DFT results

PtPd₃Ni₂Si₃ (platinum palladium nickel silicide) [Amm2, no. 38] | PBEsol | calculated band gap E_g: 0.0 eV
SnCdTeSe [P4/mmm, no. 123], under 3 GPa pressure | HSE06 | calculated band gap E_g: 0.0 eV
Ru-Ag-Cu compound Ru₆AgCu [C2/m, no. 12], constrained to the Co₆AgCu lattice | HSE06 | calculated band gap E_g: 0.0 eV
Mn-Cu-Al compound Mn₃CuAl₄ [Pmmm, no. 47], (001) plane strained biaxially by -1.2% | r²SCAN | calculated band gap E_g: 0.0 eV
NiPb4 [P3121], on the lattice of NiSn4 | HSE06 | calculated band gap E_g: 0.0 eV
Ca-Mg-Co compound CaMgCo₄ [F4̄3m, no. 216], uniaxial strain ε = +0.75% along [001] | r2SCAN+rVV10 | calculated band gap E_g: 0.0 eV
Ga5Al3Te3Se5 [P3m1], at 1 GPa | GLLB-SC | calculated band gap E_g: 1.1 eV
PdGeS₂Se [C2/m, no. 12] | MN12-SX | calculated band gap E_g: 2.0 eV
MnVSe₃ (manganese vanadium selenide) [P2₁/m, no. 11], +2.25% biaxial strain parallel to (001), zero out-of-plane strain | r²SCAN (remark: doubtful: the gap is so narrow that the bands may be crossed or inverted) | calculated band gap E_g: 0.0 eV
Ta-W-Ru compound Ta₄W₃Ru [Pmmm, no. 47] | BLYP | calculated band gap E_g: 0.0 eV
Na3Mn2BiO6 [C2], +1.5% biaxial strain in the (001) plane | PBEsol+DMFT | calculated band gap E_g: 2.2 eV
Ag₂MgSiO₄ [I4̄, no. 82], under 2 GPa pressure | HSE06 | calculated band gap E_g: 2.4 eV
Cr₂C (chromium carbide) [Pnnm, no. 58] | r²SCAN | calculated band gap E_g: 0.0 eV
PtSCl2 [P-1] | DD-RSH-CAM | calculated band gap E_g: 3.5 eV
SiCl₃At [Pmn2₁, no. 31], constrained to the SiBr₃At lattice | HSE06+D3 | calculated band gap E_g: 4.8 eV
LaScPtPdZn4 [Amm2] | HSE06 (remark: doubtful: it relaxed to a cell whose proportions differ from the given one's by over 8%) | calculated band gap E_g: 0.0 eV
In2S3 [R-3m] | HSE06+D3 | calculated band gap E_g: 1.8 eV; vs measured: In2S3 (I41/amd): band gap 2.12 eV (powder, optical characterisation)
Co₃NiS₆ (cobalt nickel sulfide) [R3̄, no. 148] | PBEsol | calculated band gap E_g: 0.0 eV
palmierite-type Ba₃Nb₂O₈ [R3̄m, no. 166] | HSE06 | calculated band gap E_g: 6.2 eV
CaAgTeF [P4/nmm] | DD-r2SCANH | calculated band gap E_g: 2.6 eV
C₁₆H₁₀HgN₄S₄ [C2, no. 5], (001) plane strained biaxially by -0.8% | HSE06+D3 | calculated band gap E_g: 3.6 eV
Cd₃Mg₂Se₄Te [Imm2, no. 44] | evGW0@PBEsol | calculated band gap E_g: 1.7 eV
HfZr₂CoNi₂Al₃ [Amm2, no. 38] | HSE06 | calculated band gap E_g: 0.0 eV
Y-La-Al compound YLaAl₄ [F4̄3m, no. 216] | mBEEF | calculated band gap E_g: 0.0 eV